DFT results

- potassium iodide (Fm$\bar{3}$m): PBEsol polycrystalline Poisson's ratio ν (Hill average) 0.285, polycrystalline longitudinal sound velocity 2.522 km/s, S-wave velocity of the polycrystalline material 1.382 km/s, elastic Debye temperature θ$_D$ 130.8 K; vs experimental value: Poisson's ratio = 0.289 (rock salt, single crystal, 295 K, Hill average of single-crystal constants, ultrasonic pulse), longitudinal speed of sound = 2.623 km/s, transverse speed of sound = 1.382 km/s (rock salt, single crystal, 295 K, Hill average of single-crystal constants, ultrasonic pulse), Debye temperature = 131 K (NaCl structure, 298 K, from elastic constants)
- rock-salt titanium carbide, at 12 gigapascals: PET-OMAD-S (machine-learned potential) polycrystalline longitudinal sound velocity 9.349 km/s, S-wave velocity of the polycrystalline material 5.389 km/s, elastic Debye temperature θ$_D$ 841.6 K; vs experimental value: TiC (Fm-3m) at ambient pressure: longitudinal speed of sound = 10.09 km/s (ceramic, 96% dense, pulse-echo ultrasonic), transverse speed of sound = 6.1 km/s (ceramic, 96% dense, pulse-echo ultrasonic), Debye temperature = 940 K (from elastic constants)